DFT results

Q: What does DFT (PBE) give for NbB2 (I4_1/amd)?
A: The calculated band gap is 0.00 eV.
As measured, NbB2 (P6/mmm) has a band gap of 0 eV (a metal, no gap).

Q: What does hybrid DFT (HSE06) give for Bi2TlO4I (P4/mmm)?
A: The calculated band gap is 2.18 eV.

Task: estimate the HSEsol result for AgP2 (P2_1/c).
Answer: calculated band gap 1.20 eV

Task: estimate the DFT (PBE) result for RuOCl2 (Immm).
Answer: calculated band gap 0.00 eV

Q: What does hybrid DFT (HSE06) give for W2V2Ba6O17 (R3m)?
A: The calculated band gap is 3.61 eV.

Task: estimate the DFT (PBE) result for SnPtY (F-43m).
Answer: calculated band gap 0.00 eV

Q: What does hybrid DFT (HSE06) give for Be2BO3HF2 (C2)?
A: The calculated band gap is 8.32 eV.

Q: What does DFT (PBE) give for TmPt2B (P6222) (remark: 4f levels left out)?
A: The calculated band gap is 0.00 eV.

Q: What does DFT (PBE) give for CuTe2I (P2_1/c)?
A: The calculated band gap is 0.91 eV.
As measured, it has an optical gap of 1.2 eV (single crystal, 298 K, spectral reflectance).

Q: What does r2SCAN+rVV10 give for InCuCs2Br6 (R-3m)?
A: The calculated band gap is 0.29 eV.

Task: estimate the hybrid DFT (HSE06) result for CuKS (R32).
Answer: calculated band gap 3.13 eV

Task: estimate the DFT (PBE) result for alpha-MnSe (Fm-3m).
Answer: calculated band gap 0.60 eV
In the lab, it shows a band gap of 2.5 eV (NaCl type).